DFT results

* PbHg2Te3 (space group #164): DFT (PBEsol) bulk modulus B0 53 GPa
* CdCo3O4 (space group #166): PBEsol+SOC net magnetic moment μ 0.00 μB/atom
* IrMn (space group #123), +1.5% equibiaxial strain in (001): PET-OMat-S (machine-learned potential) volume per atom 13.6 Å³ per atom; vs experiment: unstrained IrMn (P4/mmm): volume 13.53 Å³/atom (diffraction)
* Hf5TaSiC3 (space group P3m1): hybrid DFT (HSE06) (remark: doubtful: it includes the strain energy of another functional's geometry) formation enthalpy -0.59 eV/atom
* LaOs2Ge2 (space group #139): hybrid DFT (HSE06) density of states within about 0.2 eV of the Fermi energy 0.358 states/eV per atom
* PNO2F6 (space group #12): DFT-LDA formation enthalpy -2.08 eV/atom
* K2AlInSb2 (space group Cm): DFT (PBEsol) Debye temperature derived from elastic moduli 157.3 K
* ordered GaAs0.4Sb0.6 (space group #119): DFT (r2SCAN) formation enthalpy -0.29 eV/atom